| formula | symmetry | system | theory | remark | result | expt. |
|---|---|---|---|---|---|---|
| SnSiGe2 | R3m | +1% biaxial strain in the (10-10) plane | GFN1-xTB (tight binding) | - | E$_{strain}$ 1.862 meV/atom; direction-averaged in-plane stress σ$_{ip}$ (positive for tension) 1.124 GPa | - |
| rock-salt CsCl | Fm-3m | - | GGA-PBE | - | mean atomic volume 43 A^3/atom | volume = 43.24 Å³/atom (diffraction) |
| Sc$_2$H$_3$P$_3$O$_9$ | P6$_3$/m, No. 176 | - | GGA-PBE | - | cell parameter a 8.544 Å; c-axis lattice parameter 7.801 Å; D$_{calc}$ 2.221 g cm⁻³; average distance from each atom to its closest neighbor 1.551 Å | a = 8.306, c = 7.697 Å (293 K, diffraction) |
| HfSnS$_2$Se$_2$ | P2/m, No. 10 | -1.5% biaxial strain in the (100) plane | PBE+D3(BJ) | - | mean atomic volume 23 A^3/atom | - |
| Ca$_2$H$_3$NO$_6$ | P$\bar{6}$2m, No. 189 | - | GGA-PBEsol | - | ΔE$_f$ -1.7 eV/atom | - |
| CdHgZnTe$_3$ | P3m1, No. 156 | -3.6% biaxial strain in the (0001) plane, other dimensions held | PET-MAD-S 1.6 (machine-learned potential) | - | E$_{strain}$ 27.06 meV/atom; direction-averaged in-plane stress σ$_{ip}$ (positive for tension) -3.944 GPa | - |
| SnPbSeTe | Pmn2$_1$, No. 31 | - | GGA-PBE | doubtful: the k-points may have missed a band edge, or a crossing of bands | conduction-band effective mass 0.17 m_e | - |
| Au$_2$SnBi | P$\bar{6}$m2, No. 187 | - | revPBE | doubtful | mean magnitude of the group velocity on the Fermi surface 8.271 10⁵ m/s | - |
| Li$_4$GeO$_4$ | Cmcm, No. 63 | - | MACE-MPA-0 (machine-learned potential) | - | mean atomic volume 10 A^3/atom | volume = 9.60 Å³/atom (diffraction) |
| Zn$_2$Sn$_3$O$_8$ | C2/m, No. 12 | at 4.5 GPa | PBE0@PBE | - | calculated direct band gap 4.132 eV | - |
| ScReC$_2$ | P6$_3$/mmc, No. 194 | - | PET-OMat-S (machine-learned potential) | - | bulk modulus K 263 GPa | - |
| Fe$_2$PtPd | Pmmm, No. 47 | - | EAM (force field) | without LO-TO splitting | ω$_{max}$(Γ) 244 1/cm | - |
| RuCoAl$_2$ | P4/mmm, No. 123 | P4/mmm order with 33% unlike pairs | GGA-PBEsol | - | electronic DOS in a window of about ±0.4 eV centered on the Fermi energy 0.570 states/eV per atom | - |
| TiSiC2 | R3m | +1.6% uniaxial strain along [0001] | r2SCAN+D3(BJ)-ATM | - | mean atomic volume 12 A^3/atom | - |
| Ge$_2$BiGa$_3$S$_8$ | C222, No. 21 | - | PET-OMat-S (machine-learned potential) | - | mean atomic volume 21 A^3/atom | - |
| TiSSe | - | 2D form, +2% biaxial strain in its plane | LDA | - | work function Φ 5.6 eV | - |